Crystal; Symmetry; System; measured; Theory; Remark; Result
tetragonal perovskite barium titanate; -; +3% (100) biaxial strain, out-of-plane dimension fixed; unstrained BaTiO3 (P4mm): highest zone-centre phonon 515 cm⁻¹ (single crystal, Raman); rigid-ion Morse (force field); "doubtful; without LO-TO splitting"; highest zone-center phonon 604 cm⁻¹
InGa3Al3As7; Cm; -; -; rSCAN; -; hole mass (harmonic mean over directions) 0.189 m_e
Ge₃Si₂Sn; P3m1; -1% [0001] uniaxial strain; -; r2SCAN; doubtful: the gap is so narrow that the bands may be crossed or inverted; theoretical smallest direct gap 0.129 eV
Si4CGe3; Amm2; +0.8% uniaxial strain along [010]; -; r2SCAN; doubtful; density of states within about 0.2 eV of the Fermi level 0.099 states/eV per atom
Be₃O₃SeZn; Pm; +1.5% [100] uniaxial strain; -; PBE; doubtful; hole mass (harmonic mean over directions) 0.422 m_e
GaSbCl3I3; P3; -; -; MACE-MPA-0+D3(BJ) (machine-learned potential); without LO-TO splitting; highest zone-center phonon 287 cm⁻¹
ordered CdS₀.₅Se₀.₅; P4̄m2; ordered, space group P4̄m2, 33% unlike pairs; -; SCAN; doubtful: it includes the strain energy of another functional's geometry; energy relative to the I212121 order 0.590 meV/atom
ordered Sn₀.₅Ge₀.₅Bi₂Te₄; -; sheet; -; HSE06@PBE; -; theoretical band gap 1.02 eV